DFT results

Formula  Space group  Case  Functional  Remark  Result  observed
Co2PtNiAl4  R-3m  neutral Al-on-Pt antisite, 32-atom cell  hybrid DFT (HSE06)  doubtful  net spin magnetic moment per cell 12.15 μ_B  -
Zn3Cd3TeS3Se2  Cm  -  DFT (PBEsol)  -  VRH shear modulus G 21.61 GPa; aggregate Young's modulus Y (VRH) 57.88 GPa; maximum phonon frequency at Γ (simulation cell) 308.2 cm-1; E_mix (ref. Cd3Zn3S4Se2 and Cd3Zn3Te4Se2, both Cm) 9.517 meV atom⁻¹; Poisson's ratio νH in the Hill approximation 0.339; longitudinal wave speed cL in a polycrystal 4.130 km/s  -
AgKFr2F6  Fm-3m  V_Fr^{0} defect, pure-element reservoirs, 30-atom supercell  hybrid DFT (HSE06)  doubtful: it includes the strain energy of another functional's geometry  formation energy 3.10 eV  -
L12 GaFe3  -  -  PBEsol+DMFT  -  largest persistent d-electron local moment in the paramagnet 1.642 μ_B; maximum equal-time d-shell moment 2.253 μ_B  -
Ga5InS6  P3m1  Ge_In defect, substituted fraction x = 1/4  r2SCAN+rVV10  -  substitution energy 1.71 eV  -
Ni2PdPt3Fe6  P4/mmm  Cr_Fe defect (site 1 of 3), Cr doping level: 8.33%  DFT (PBEsol)  doubtful  a 2.634 Å; c-axis lattice parameter 21.74 Å; mean dopant–neighbour distance over the 12 closest atoms 2.590 Å; atomic volume change ΔΩ/Ω0 0.025 %  -
wurtz-kesterite ZnLi2GeSe4  -  Br_Se defect (site 3 of 4), substituted fraction x = 1/16  DFT (r2SCAN)  -  net spin magnetic moment per cell 1 μ_B; highest spin magnetic moment among all atomic sites 0.240 μ_B  -
AlHf2Si2  Immm  -  DFT (r2SCAN)  -  DOS near EF (about ±0.2 eV) 0.388 states/eV per atom  -
Zn3AgBa2  Fmmm  -  DFT (PBEsol)  -  a 8.868 Å; cell length b 9.212 Å; c-axis lattice parameter 15.93 Å  -
WHfSi2C4  P3m1  In_Si defect (site 1 of 2), substituted fraction x = 1/8  DFT (r2SCAN)  -  substitution energy 2.56 eV  -
potassium trifluorostannate(II)  R-3  -  DFT (PBEsol)  -  harmonic average of the effective mass of holes over crystal directions 2.467 mₑ; VRH shear modulus G 7.86 GPa; aggregate Young's modulus Y (VRH) 20.57 GPa; C11 34.75 GPa; C12 19.91 GPa  -
(100)-oriented NbYN2 surface  Pnma  slab thickness = 11.2 Å  hybrid DFT (HSE06)  doubtful: this k-mesh is coarse for a metal  work function 3.87 eV  -
Mo6TaTi2  C2/m  -  hybrid DFT (HSE06)  -  DOS near EF (about ±0.4 eV) 0.673 states/eV per atom  -
(11-20)-oriented Ga4ZnAs4S surface  R3m  slab thickness = 7.9 Å  DFT (r2SCAN)  -  VBM depth below vacuum 5.35 eV  -
(11-20)-oriented Sr2CN2F2 surface  P-3m1  slab thickness = 8.0 Å  optB88-vdW  -  EA 1.58 eV  -
D019 SnNi3  -  -  HSE03  -  calculated Eg 0.00 eV  band gap = 0 eV (metallic, no gap)